AuSbSSe (R3m), at 1 GPa by GGA-PBEsol → lattice parameter a 4.080 angstrom, unit cell dimension c 22.73 angstrom, ρ 6.533 g/cm^3, mean nearest-neighbour (NN) spacing 2.399 angstrom, shortest bond length from Se to its first coordination sphere 2.373 angstrom, longest center-to-vertex distance in the Se coordination polyhedron 2.373 angstrom
rhombohedral barium titanium oxide, -1.5% uniaxial strain along [0001], other dimensions held by GGA-PBE → calculated direct band gap 2.885 eV; vs observed: unstrained BaTiO3 (tetragonal, P4mm): smallest direct gap = 3.13 eV (single crystal, 298 K, from k^2 extrapolation, optical absorption edge)
FeSi-type ruthenium monosilicide, +3% uniaxial strain along [111] by PET-OMat-S (machine-learned potential) → E_strained − E_unstrained 10.99 meV atom⁻¹, tension-positive uniaxial stress 8.570 GPa
TaNb3Se8 (P2/m), +1.5% uniaxial strain along [100] by LDA → mean density of states in a window of roughly ±0.4 eV centred on EF 0.629 states/eV per atom
Mo2SSe3, sheet, +2.25% biaxial strain in its plane by GGA-PBEsol (remark: doubtful) → conduction band minimum below the vacuum level 4.04 eV
Mg5SnO6 (C2/m) by SevenNet-0 (machine-learned potential) → V/N 10.9 Å^3/atom
InCuGa2O4 (P-6m2), +1.6% biaxial strain in the (10-10) plane by MACE-MPA-0+D3(BJ) (machine-learned potential) → E_strained − E_unstrained 5.600 meV atom⁻¹, direction-averaged in-plane stress σip (positive for tension) 4.433 GPa
RbYOTe (Pmm2), -1.5% biaxial strain in the (001) plane by GGA-PBEsol → E_strained − E_unstrained 2.443 meV atom⁻¹, direction-averaged in-plane stress σip (positive for tension) -0.756 GPa
WPtSe4 (P2/m, #10) by rev-vdW-DF2 → mean density of states in a window of roughly ±0.2 eV centred on EF 0.544 states/eV per atom
gallium sesquisulfide (Ga2S3) (Imm2, #44), at 6 GPa by LDA → lattice parameter a 3.517 angstrom, lattice constant b 10.52 angstrom, unit cell dimension c 4.959 angstrom, ρ 4.267 g/cm^3, mean nearest-neighbour (NN) spacing 2.205 angstrom, shortest bond length from S to its first coordination sphere 2.172 angstrom; vs observed: Ga2S3 (monoclinic, Cc) at ambient pressure: density = 3.7 g/cm³ (298 K)
GaInPAs (R3m, #160), -1.5% biaxial strain in the (0001) plane by LDA → lattice parameter a 3.974 angstrom, unit cell dimension c 20.13 angstrom, ρ 5.254 g/cm^3, mean nearest-neighbour (NN) spacing 2.435 angstrom, shortest bond length from P to its first coordination sphere 2.403 angstrom, longest center-to-vertex distance in the P coordination polyhedron 2.519 angstrom
strontia (SrO) (P4/nmm, #129) by rev-vdW-DF2 (remark: doubtful: the cell is unstable against strain in DFT) → c11 -30.81 GPa, c12 253.3 GPa, c13 -13.43 GPa, c33 73.50 GPa, c44 4.50 GPa, G_Hill 32.67 GPa; vs observed: SrO (cubic, Fm-3m): shear modulus = 59 GPa (293 K, polycrystal average from single-crystal data)
wurtzite InN (P63mc), +0.75% biaxial strain in the (10-10) plane by GFN1-xTB (tight binding) → E_strained − E_unstrained 0.771 meV atom⁻¹, direction-averaged in-plane stress σip (positive for tension) 0.939 GPa
Al2GaIn4P7 (R3m, #160), at 1 GPa by GGA-PBE → V/N 24.0 Å^3/atom
potassium cobalt trifluoride (KCoF3) (P4/mmm, #123), -3% uniaxial strain along [100] by AM05 → mean density of states in a window of roughly ±0.4 eV centred on EF 0.691 states/eV per atom, max. atomic spin moment ms 2.618 μ_B, E_strained − E_unstrained 3.364 meV atom⁻¹, tension-positive uniaxial stress -3.496 GPa; vs observed: unstrained KCoF3 (P4/mmm): ordered moment = 3.33 μB (powder, for Co, neutron diffraction)
La3InB (Pm-3m), on the lattice of La3InC by WC → mean density of states in a window of roughly ±0.2 eV centred on EF 0.957 states/eV per atom
CdCsF2I (Pmmm, #47) by PBE0@PBE → calculated direct band gap 4.006 eV
GeSi3O8 (C2, #5) by RPBE → V/N 15.9 Å^3/atom
TiLaNO2 (Pmma, #51) by r²SCAN → calculated electronic band gap 1.14 eV
PbScSbBr2 (P-6m2, #187) by LAK → directionally averaged hole effective mass (harmonic mean) 2.127 m_e
elemental silver (Ag) (Fm-3m, #225), +1.2% uniaxial strain along [110] by SCAN (remark: doubtful: the differences between the cells may be largely numerical noise or rounding) → mean density of states in a window of roughly ±0.2 eV centred on EF 0.267 states/eV per atom, mean carrier speed at the Fermi energy 14.48 10⁵ m/s
SnZrPb2O6 (P4mm, #99), +0.5% biaxial strain in the (110) plane by GGA-PBEsol → lattice parameter a 4.123 angstrom, unit cell dimension c 8.335 angstrom, ρ 8.442 g/cm^3, mean nearest-neighbour (NN) spacing 2.144 angstrom, shortest bond length from Pb to its first coordination sphere 2.541 angstrom, longest center-to-vertex distance in the Pb coordination polyhedron 2.580 angstrom
Al8BC5 (R-3m, #166), +1.6% uniaxial strain along [0001], other dimensions held by vdW-DF-C09 (remark: doubtful) → mean density of states in a window of roughly ±0.4 eV centred on EF 0.152 states/eV per atom
CuGe4Se3Te2 (R3m) by PET-OMAD-S (machine-learned potential) → heat of formation -0.14 eV per atom